At the DFT-PBEsol level, Ge1 Ni2 Pr1 Si1 (space group Cmcm) (remark: not the ground state) shows a ΔEf of -0.77 eV/atom. At the hybrid DFT (HSE06) level, Al1 C2 In1 Nb4 (space group P-6m2) shows a calculated band gap of 0.00 eV. At the PET-MAD-S 1.6 (machine-learned potential) level, MgCl2 (space group I-42d) shows a volume of 29.9 Å³ per atom. Experiment gives MgCl2 (P-3m1) a volume of 22.68 Å³/atom (diffraction). According to DFT-PBEsol, Br3 Li1 Sn1 (space group P21/m) has a calculated band gap of 2.34 eV. According to DFT-PBEsol, Al4 Sr1 Y1 (space group F-43m) ((110) in-plane biaxial strain of +1%, no out-of-plane cell relaxation) has a lowest zone-centre optic mode frequency (negative when imaginary) of 134.7 cm^-1. At the PET-OMat-S (machine-learned potential) level, In3 Sr1 (space group R-3m) (remark: doubtful: it relaxed to a cell whose proportions differ from the given one's by over 8%) shows a bulk elastic modulus of 28 GPa. At the hybrid DFT (HSE06) level, Ag2 Ge1 Hg1 S4 (space group I-42m) (under biaxial strain of -1% in the (001) plane) shows a strain perpendicular to the (001) plane of 1.287 %. According to r2SCAN+D3(BJ)-ATM+SOC, Bi1 Br1 Ca4 Te2 (space group I4/mmm) (at 2 gigapascals) has a calculated band gap of 0.90 eV.